First-principles data

Mg(OH)Cl (space group P63mc, no. 186); r²SCAN+D3; volume 12.5 Å³/atom
CsLiAs2O6 (space group P1, no. 1); DFT (r2SCAN); volume 16.7 Å³/atom
NH4PCl4 (space group C2/m); r²SCAN+D4; volume 20.3 Å³/atom
LiYbAs (space group Pnma); r²SCAN+rVV10; volume 19.5 Å³/atom
HgSe (space group P6422, no. 181); DFT-PBE; volume 27.3 Å³/atom; vs experiment: HgSe (F-43m): volume = 28.07 Å³/atom (diffraction)
Rb5Ca2Y5Se12 (space group Pm); r²SCAN+rVV10; volume 29.6 Å³/atom
PSOF7 (space group P-1), no spin; r²SCAN+D4; volume 14.7 Å³/atom
CsFe2P2 (space group I4/mmm), no spin; DFT (r2SCAN); volume 20.4 Å³/atom
Cs2LiAcCl6 (space group Fm-3m, no. 225); r²SCAN+rVV10; volume 31.2 Å³/atom
Be2As2O7 (space group Imm2, no. 44); r²SCAN+rVV10; volume 11.1 Å³/atom
Fe2WSi (space group P3m1, no. 156); DFT (r2SCAN); volume 12.4 Å³/atom
Mn4Rh3Au (space group I4/mmm, no. 139); DFT (r2SCAN); volume 14.3 Å³/atom
GdAg6Ge2 (space group I4/mmm, no. 139); DFT (r2SCAN); volume 18.8 Å³/atom
MnCo3Ge2 (space group P-3m1); DFT (r2SCAN); volume 11.7 Å³/atom
K2MnPdF6 (space group Fm-3m); hybrid DFT (HSE06); volume 15.3 Å³/atom
K3NaCr2O8 (space group P-3m1, no. 164); DFT (r2SCAN); volume 15.6 Å³/atom; vs experiment: volume = 15.97 Å³/atom (diffraction)
ZnGa2Se4 (space group Fd-3m, no. 227); HSE06+D3; volume 21.1 Å³/atom
K4MnN3 (space group P-1, no. 2); DFT (r2SCAN); volume 26.0 Å³/atom
Fe7As (space group C2/m, no. 12); DFT (r2SCAN); volume 12.1 Å³/atom
Cs2PdBr2Cl3 (space group I4/mmm, no. 139); hybrid DFT (HSE06); volume 36.6 Å³/atom
Cu2ZrCl6 (space group C2/m); DFT (r2SCAN); volume 25.2 Å³/atom
BaAgP (space group P63/mmc); r²SCAN+rVV10; volume 25.7 Å³/atom; vs experiment: volume = 25.76 Å³/atom (diffraction)
CaRu2Ge2 (space group I4/mmm); DFT (r2SCAN); volume 18.1 Å³/atom
Sr13Cu2S5 (space group P3m1), no spin; DFT (r2SCAN); volume 37.0 Å³/atom